Calculated properties

At the BLYP level, alpha-lithium metaborate shows an E_f of -2.55 eV per atom. Experimentally, it has a formation enthalpy of -1019.2 kJ/mol (monoclinic, 298 K). According to PBE, B6P (boron subphosphide) (space group R-3m, No. 166) has an E_f of -0.30 eV per atom. Experimentally, it has a formation enthalpy of -129.7 kJ/mol (298 K, from white phosphorus; uncertainty up to 25 kcal/mol; assumed Debye temperature used, vapour equilibrium). According to RPBE, sanbornite (barium disilicate) has an E_f of -2.78 eV per atom. As measured, it has a formation enthalpy of -2553.1 kJ/mol (298 K). According to r²SCAN, CoPS3 (cobalt thiophosphate) (space group C2/m, No. 12) has an E_f of -0.37 eV per atom. At the rVV10 level, SmAlO3 (samarium monoaluminate) (space group Pnma, No. 62) shows an E_f of -3.48 eV per atom. Measurements on SmAlO3 (Pnma) find a formation enthalpy of -1790 kJ/mol (perovskite, 298 K). According to HSEsol, cubic nickel disulphide has an E_f of -0.65 eV per atom. As measured, it has a formation enthalpy of -140 kJ/mol (298 K). According to B3LYP, galena (PbS) (space group Fm-3m) has an E_f of -0.65 eV per atom. When PbS (Fm-3m) is measured, the formation enthalpy is -100.4 kJ/mol (298 K). According to BEEF-vdW, inverse Heusler GaCoFe2 has an E_f of -0.13 eV per atom. At the r2SCAN+D3 level, chalcopyrite cadmium germanium diarsenide shows an E_f of -0.14 eV per atom. As measured, it has a formation enthalpy of -64.8 kJ/mol. At the PBE level, 8H hexagonal perovskite Ta3Ba4LiO12 shows an E_f of -2.97 eV per atom. At the LDA level, Gd2CuO4 (gadolinium copper oxide) (space group I4/mmm, No. 139) shows an E_f of -2.96 eV per atom. According to PET-OMat (a learned potential that was trained on PBE), at its own relaxed structure and not DFT's, MgCu2-type Mo2Hf has an E_f of -0.16 eV per atom. Experiment gives it a formation enthalpy of -19.2 kJ/mol (powder, high-temperature direct synthesis calorimetry). At the optB86b-vdW level, chalcopyrite cadmium tin diphosphide (space group I-42d, No. 122) shows an E_f of -0.09 eV per atom. When CdSnP2 (I-42d) is measured, the formation enthalpy is -89.8 kJ/mol. According to HSE06, SnGa4S7 (space group Pc, No. 7) has an E_f of -0.74 eV per atom. At the HSEsol level, chalcopyrite CuInSe2 (space group I-42d) shows an E_f of -0.59 eV per atom. Experiment gives it a formation enthalpy of -200 kJ/mol. According to RPBE, α-nitrate of potash has an E_f of -0.90 eV per atom. In experiments on KNO3 (Pnma), the formation enthalpy is -494.5 kJ/mol (298.15 K, National Bureau of Standards evaluation of thermochemical measurements).